| Formula | Space group | Case | experimental value | Functional | Remark | Result |
|---|---|---|---|---|---|---|
| antimony selenoiodide | Pnma, #62 | Te_I defect, 1 in 8 | undoped SbSeI (Pnma): optical gap 1.63 eV (optical absorption) | PBE+D3(BJ) | - | calculated widest gap near the Fermi level 0.841 eV; calculated gap between filled and empty levels 0.026 eV |
| Ti4CN3 | P4/mmm | (110) surface, 10.7 Å film | - | PBE | - | mean distance to the nearest neighbour 2.078 Å; distance between the film's outermost nuclei 8.743 Å; shortest distance between two atoms 2.000 Å |
| KNa3Se2 | C2/m, #12 | - | - | PBE | - | mean electron mass 0.25 electron masses |
| zircon-type calcium chromate | - | - | formation enthalpy -1379 kJ/mol (tetragonal) | RPBE | - | energy of formation -2.48 eV per atom |
| HfZrTiN3 | C2, #5 | F_N defect (site 2 of 3), 1 in 15 | - | PBE | - | density of states within about 0.4 eV of the Fermi level 0.405 states/eV per atom |
| ScIn2GaO6 | R3, #146 | neutral Ga_In defect (site 2 of 2), 40-atom cell, from the pure elements | - | PBE | - | defect formation energy -0.32 eV |
| gaspéite (nickel(II) carbonate) | - | - | ordered moment 1.9 μB (for Ni, at 4.5 K, by neutron diffraction, on a powder) | HSE06 | - | calculated widest gap near the Fermi level 5.403 eV; calculated gap between filled and empty levels 5.403 eV; largest spin moment on one atom 1.734 μB |
| Sc3In2AlN6 | C2/m, #12 | - | - | PBE | - | bulk modulus 186 GPa |
| YScIn2N4 | Pmm2, #25 | - | - | LDA | - | volume 12.3 Å³ per atom |
| GeSb2SeTe3 | R3m, #160 | two-dimensional crystal, 1 layer | - | PBE | doubtful | electron affinity 4.58 eV |
| TaS2 | - | sheet | - | revPBE | - | density of states within about 0.4 eV of the Fermi level 0.416 states/eV per atom |
| PtCuAl4 | I422, #97 | - | - | PBEsol | - | density of states within about 0.4 eV of the Fermi level 0.365 states/eV per atom |
| GaAl4As5 | Imm2, #44 | neutral Ga_i defect, 30-atom cell, from the pure elements | - | r²SCAN | doubtful: it includes the strain energy of another functional's geometry | defect formation energy 3.76 eV |
| SnGeSiN4 | Cc, #9 | - | - | PBEsol | - | calculated band gap 1.55 eV |
| Zr2Sc2InGa | P-6m2, #187 | - | - | MACE-MPA-0 (machine-learned potential) | - | bulk modulus 90 GPa |
| Sn3GeO4 | I4mm, #107 | two-dimensional crystal, 2 layers | - | TPSS | doubtful | hole mass (harmonic mean over directions) 1.956 m_e |